Computed values

Within HSE06, Cr$_{8}$Hf$_{2}$TaV in P$\bar{4}$m2 is found to have a density of states within about 0.4 eV of the Fermi level of 0.418 states/eV per atom.
Within LDA, Cd$_{2}$Y$_{3}$ in P4/mmm (P = 6 GPa) is found to have a density of states within about 0.2 eV of the Fermi level of 1.288 states/eV per atom.
PtHg8 in I4/mmm was studied in PET-OMAD-S (machine-learned potential) (remark: without LO-TO splitting), where its highest zone-center phonon equals 96 cm-1.
Al$_{2}$NP in R3m ((10$\bar{1}$0) plane strained biaxially by +0.8%) was studied in rev-vdW-DF2, where its energy relative to the unstrained cell equals 1.351 meV/atom and its mean in-plane stress, positive in tension equals 1.891 GPa.
Within MACE-MPA-0 (machine-learned potential), beta-PtTi is found to have a volume of 16.1 Å³/atom. In experiments on it, the volume is 16.26 Å³/atom (diffraction).
LiO$_{6}$Pb$_{2}$Ti in R3 was studied in SevenNet-0 (machine-learned potential), where its shear modulus (Hill average) equals 37.29 GPa, its Young's modulus (Hill average) equals 89.96 GPa, its elastic constant C11 equals 156.4 GPa, its elastic constant C12 equals 68.11 GPa, its elastic constant C13 equals 15.35 GPa and its elastic constant C33 equals 48.41 GPa.
Co$_{2}$IrTi$_{3}$ in P$\bar{3}$m1 (+1% [1$\bar{1}$00] uniaxial strain) was studied in PBEsol+DMFT, where its largest lasting moment of a d shell in the paramagnet equals 0.794 μB, its largest instantaneous moment of a d shell equals 1.619 μB and its mass enhancement of the quasiparticles equals 1.867.
Within r2SCAN, Cu$_{5}$Ni$_{5}$PtW in Cm is found to have a density of states within about 0.4 eV of the Fermi level of 0.577 states/eV per atom.
Mg$_{5}$SSe$_{5}$Zn in R3 was studied in HSE06, where its formation energy equals -1.35 eV/atom.
Within SOGGA, Pb2Lu2O5 in P4/mmm is found to have a hole mass (harmonic mean over directions) of 0.421 m_e.
Within EAM (force field), Co$_{2}$Ni$_{3}$Pd$_{3}$ in P2/m (-1% [010] uniaxial strain) is found to have an energy relative to the unstrained cell of 0.577 meV/atom and a uniaxial stress, positive in tension of -1.493 GPa.
Within PBEsol+DMFT, MoTa$_{4}$Zr in Amm2 is found to have a largest lasting moment of a d shell in the paramagnet of 0.077 μB, a largest instantaneous moment of a d shell of 1.735 μB and a mass enhancement of the quasiparticles of 1.014.
β-Mg$_{2}$O$_{7}$V$_{2}$ was studied in vdW-DF-cx, where its computed smallest direct gap equals 3.064 eV.
Cu$_{8}$GaGe$_{2}$ in Immm was studied in PBEsol, where its elastic Debye temperature equals 311.6 K.
Within r2SCAN, Si$_{2}$Ta in C2/m (-3% [001] uniaxial strain) is found to have a lattice constant a of 9.402 Å, a lattice constant b of 2.815 Å, a lattice constant c of 7.958 Å, a density of 8.225 g/cm³, a mean distance to the nearest neighbour of 2.574 Å and a shortest distance from Si to its first shell of neighbours of 2.519 Å. Experiment gives unstrained Si2Ta (C40, P6222) a density of 9140 kg/m³.
Within r2SCAN, Co$_{2}$WZn in P4/mmm is found to have a computed band gap of 0.00 eV.